DFT results

Pb2SnS3 [Pmmn], (010) surface, 18.6 Å film by DFT (LDA) (remark: doubtful: it includes the strain energy of another functional's geometry) → surface energy 0.43 J/m²
(11-20) Ti2Co3Al2 surface [R3m, No. 160], thickness t = 4.1 Å by PET-OMat-S (machine-learned potential) → surface energy 1.66 J/m²
ScCr2AlS6 [R3], Cd substituting for Al, 1 in 4 by DFT-r2SCAN → lattice constant a 6.180 Å, lattice constant c 16.67 Å, mean distance from the doped site to its 6 nearest neighbours 2.618 Å, change in volume per atom 1.419 %
Cr3Mn3O8 [C2/m, No. 12] by DFT-r2SCAN (remark: not the ground state) → lattice constant a 10.38 Å, lattice constant b 5.963 Å, lattice constant c 5.918 Å
La3Ni4Si2 [C2/m], (010) surface, 4.0 Å film by r²SCAN+rVV10 → work function 2.85 eV
(001) Rh2Sn surface [Pnma, No. 62], thickness t = 12.0 Å by DFT-HSE06 → work function 4.42 eV
Sc5Si2Bi [Fmmm, No. 69], neutral Sc-on-Bi antisite, pure-element reservoirs, 32-atom supercell by DFT-HSE06 (remark: doubtful: it includes the strain energy of another functional's geometry) → defect formation energy 3.32 eV
Li2YBiTe4 [P2/m, No. 10], neutral Li-on-Te antisite (next to 2 Bi, 3 Li and 1 Y), 32-atom supercell by DFT-PBEsol (remark: doubtful) → net spin moment of the cell 0.333 μB, largest spin moment on one atom 0.056 μB
(10-11) Y2Ga3Al3 surface [R-3m, No. 166], thickness t = 10.4 Å by MS0 → calculated band gap 0.00 eV
FePt2 [I41/amd], (001) surface, 5.7 Å film by HISS → work function 5.13 eV
CrNi3 [P63/mmc], neutral Ni-on-Cr antisite, 24-atom cell, Ni-rich by SevenNet-0 (machine-learned potential) → defect formation energy -0.27 eV
Y3NiGa3Si2 [P-62m, No. 189] by DFT-PBEsol → calculated band gap 0.00 eV
TiPt2, (010) slab, ~8 Å thick, outermost Pt replaced by Ag by DFT-r2SCAN → calculated band gap 0.00 eV
Hf2CoNi6, (001) slab, thickness t ≈ 12 Å (ordered-cell indices), Pd substitution at the outermost Ni sites by DFT-r2SCAN → net moment 0.22 μB per atom
Sn2TiO4 [P42/mbc], Au substituting for Sn, 1 in 8 by DFT-HSE06 → calculated widest gap near the Fermi level 1.586 eV, calculated gap between filled and empty levels 0.000 eV [experiment: Sn2TiO4 (P42/mbc): optical gap = 1.5 eV (roughly, the onset of the photovoltage, at an unstated temperature, by surface photovoltage spectroscopy, on a powder)]
ZrSnS4 [P21/m, No. 11], 2D form, 1 ML by HSE06+D3 → electron affinity 5.06 eV
TiNb5Mo6 [Immm, No. 71], neutral Nb vacancy (site 3 of 3), pure-element reservoirs, 24-atom supercell by MACE-MPA-0 (machine-learned potential) → defect formation energy 4.32 eV
fluorite-type CoSi2 [Fm-3m], Pt substituting for Si, 1 in 16 by BEEF-vdW → substitution energy 0.89 eV
Ru6ZnSi5 [C2/m], Pb substituting for Si (site 1 of 3), 1 in 10 by r²SCAN+rVV10 → substitution energy 3.81 eV
zirconium disulphide (ZrS2) [R-3m, No. 166], 2D form, 1 ML by HSE06+D3 → electron affinity 5.06 eV
Y2ScRh3 [Cmmm], (100) surface, 9.4 Å film by vdW-DF3-opt1 (remark: doubtful: it includes the strain energy of another functional's geometry) → surface energy 1.61 J/m²
Zr5Te6 [P-3m1], Na substituting for Zr (site 1 of 4), 1 in 15 by DFT-PBEsol → density of states within about 0.4 eV of the Fermi level 0.672 states/eV per atom
(001) Ag4Al5 surface [P-1, No. 2], thickness t = 13.5 Å by HSEsol → calculated band gap 0.00 eV
AgSn2Sb [R-3m, No. 166], substitutional Ge on the Sn site, site fraction 1/14 by DFT-PBEsol → density of states within about 0.4 eV of the Fermi level 0.441 states/eV per atom
Pt2Al [Fm-3m, No. 225] by r²SCAN+SOC → density of states within about 0.4 eV of the Fermi level 0.299 states/eV per atom
(010) Ru3NiAl6 surface [Amm2, No. 38], thickness t = 4.3 Å by DFT-HSE06 → calculated band gap 0.00 eV
LaY2Sc3O9 [Cm, No. 8] by DFT (LDA) (remark: doubtful: it includes the strain energy of another functional's geometry) → energy of formation -3.77 eV per atom
MnAu3, (100) slab, ~8 Å thick, outermost Au replaced by Ag by DFT-PBEsol → density of states within about 0.2 eV of the Fermi level 0.546 states/eV per atom, largest spin moment on one atom 4.193 μB
La3Cu8Zn [P3m1, No. 156], neutral La vacancy (next to 12 Cu and 4 La), 36-atom supercell by DFT-HSE06 → density of states within about 0.4 eV of the Fermi level 0.426 states/eV per atom
(101) VCr4Al surface [P4/mmm, No. 123], thickness t = 8.2 Å by DFT-PBEsol → net moment 0.00 μB per atom
(110) PtIn5 surface [I4/mcm, No. 140], thickness t = 7.0 Å by DFT-HSE06 → density of states within about 0.2 eV of the Fermi level 0.360 states/eV per atom
Cu5Zn2Al, (100) film, about 7 Å thick ({110} on the underlying tetragonal axes), with In for the outermost Al by GAM → calculated band gap 0.00 eV